DFT results

At the MACE-MPA-0 (machine-learned potential) level, CrCTe (Pmn2₁) (+2% (010) biaxial strain) shows a cell volume per atom of 15 Å³/atom.
At the r2SCAN level, Cu₃Al (Pmmn) shows a cell volume per atom of 12 Å³/atom.
At the PBEsol level, AgNiSeTe (R3m) (external pressure of 12 GPa) shows a cell volume per atom of 17 Å³/atom.
According to SevenNet-l3i5 (machine-learned potential), ordered Cd₀.₈Zn₀.₂Se₀.₂S₀.₈ (Cm) (+2.4% axial strain in the [010] direction) has a cell volume per atom of 26 Å³/atom.
At the PBEsol level, BaPbNb₂O₆ (P4/mmm) (P4/mmm atomic arrangement with 67% mixed pairs) shows a cell volume per atom of 13 Å³/atom.
At the PBE level, ZrCo₂H₄ (I4₁/a) shows a cell volume per atom of 8 Å³/atom.
At the MEAM (force field) level, FeCoNi₂ (Pmm2) (+2.4% (100) biaxial strain) shows a cell volume per atom of 11 Å³/atom.
According to PBEsol, PdCoSi₄ (P4/mmm) (+0.75% (001) biaxial strain) has a cell volume per atom of 14 Å³/atom.
According to PBEsol, ordered Zr₀.₂₅Ti₀.₇₅Si (Pm) (+0.75% (001) biaxial strain) has a cell volume per atom of 15 Å³/atom.
According to PBEsol, silicon(IV) oxide (SiO₂) (Fddd) (+0.5% axial strain in the [100] direction) has a cell volume per atom of 14 Å³/atom. When unstrained SiO2 (P3221) is measured, the volume is 12.56 Å³/atom (diffraction).
At the PET-OMAD-S (machine-learned potential) level, In₂GaP₃ (Cm) shows a cell volume per atom of 24 Å³/atom.
At the PBEsol level, Zr2TiC (P63/mmc) shows a cell volume per atom of 17 Å³/atom.